According to AM05, defect chalcopyrite CdGa2S4 (I-4) has an E$_{form}$ of -0.65 eV atom⁻¹.
According to vdW-DF-cx, NaCd$_{2}$ (Fd$\bar{3}$m) has an E$_{form}$ of -0.08 eV atom⁻¹. In experiments on NaCd2 (γ), the formation enthalpy is -35 kJ/mol.
According to SevenNet-l3i5 (machine-learned potential), BaSrNCl (R3m) has an E$_{form}$ of -1.40 eV atom⁻¹.
According to rVV10, monoclinic GeP has an E$_{form}$ of -0.02 eV atom⁻¹. Experimentally, it has a formation enthalpy of -21 kJ/mol (298.15 K).
According to PBEsol, SrHfO$_{3}$ (P4mm) has an E$_{form}$ of -3.37 eV atom⁻¹. Experimentally, SrHfO3 (Pnma) has a formation enthalpy of -1784 kJ/mol (298 K, Kubaschewski's thermochemical tables).
At the MACE-MPA-0 (machine-learned potential) level, In$_{4}$ClSe$_{2}$S (Cm) shows an E$_{form}$ of -0.47 eV atom⁻¹.
According to LDA, rhombohedral Mg₂AsBr (R3m, #160) has an E$_{form}$ of -0.81 eV atom⁻¹.
According to PBE+U, Mg$_{3}$CrO$_{5}$ (P4/nmm) has an E$_{form}$ of -2.60 eV atom⁻¹.
At the WC level, Sr$_{3}$O$_{2}$S (P$\bar{3}$m1) shows an E$_{form}$ of -2.52 eV atom⁻¹.
At the PBE level, YGaAl$_{2}$O$_{6}$ (R32) (R3 order with 75% unlike pairs) shows an E$_{form}$ of -2.76 eV atom⁻¹.
At the LDA level, Li$_{6}$BiAs (P4/mmm) shows an E$_{form}$ of -0.68 eV atom⁻¹.
According to r2SCAN, RuCoIrTiSi$_{8}$ (Pmm2) (remark: doubtful: it includes the strain energy of another functional's geometry) has an E$_{form}$ of -0.37 eV atom⁻¹.
According to r2SCAN, MoReS$_{2}$Te$_{2}$ (P$\bar{6}$m2) (remark: doubtful: it includes the strain energy of another functional's geometry) has an E$_{form}$ of -0.26 eV atom⁻¹.
At the r2SCAN level, HfZrTi$_{2}$O$_{8}$ (Cmm2) (remark: doubtful: it includes the strain energy of another functional's geometry) shows an E$_{form}$ of -3.57 eV atom⁻¹.
According to LDA, ScRuGe (P$\bar{6}$2m) has an E$_{form}$ of -0.84 eV atom⁻¹.
According to PBE, Sb$_{2}$GaP$_{2}$As (Imm2) (remark: doubtful: it includes the strain energy of another functional's geometry) has an E$_{form}$ of 0.06 eV atom⁻¹.